First-principles data

We ran DFT (r2SCAN) on PbZrSiO5 in C2/c and found that its volume is 13.8 Å³ per atom.
We ran hybrid DFT (HSE06) on HfSnO3 in R-3 and found that its volume is 19.5 Å³ per atom.
We ran DFT (PBEsol) on Ti9Si5Te2 in P21/c and found that its volume is 16.1 Å³ per atom.
We ran DFT (PBEsol) on HfNb4C3NH in Cm and found that its volume is 10.9 Å³ per atom.
When Sn2Ta2O7 (Fd-3m) is measured, the volume is 13.08 Å³/atom (diffraction). We ran r2SCAN+rVV10 on Sn2Ta2O7 in P1 and found that its volume is 14.3 Å³ per atom.
We ran r2SCAN+rVV10 on Ba2CBi in C2 and found that its volume is 34.2 Å³ per atom.
When Sc2SiO5 in P-1 is calculated with hybrid DFT (HSE06), the volume is 11.6 Å³ per atom.
When Ni13Pt8Si2B6 in Fm-3m is calculated with DFT (r2SCAN), the volume is 11.1 Å³ per atom.
Experiment gives ScNiB4 (Pbam) a volume of 8.84 Å³/atom (diffraction). We ran DFT (r2SCAN) on ScNiB4 in Cmmm and found that its volume is 8.7 Å³ per atom.
We ran DFT (r2SCAN) on KAlAs2S5 in P1 and found that its volume is 25.8 Å³ per atom.
When SrNb4O8 in P63/mmc (spin polarisation off) is calculated with DFT (r2SCAN), the volume is 14.7 Å³ per atom.
Experimentally, YTc2 (P63/mmc) has a volume of 18.43 Å³/atom (diffraction). We ran DFT (r2SCAN) on YTc2 in Fd-3m and found that its volume is 18.4 Å³ per atom.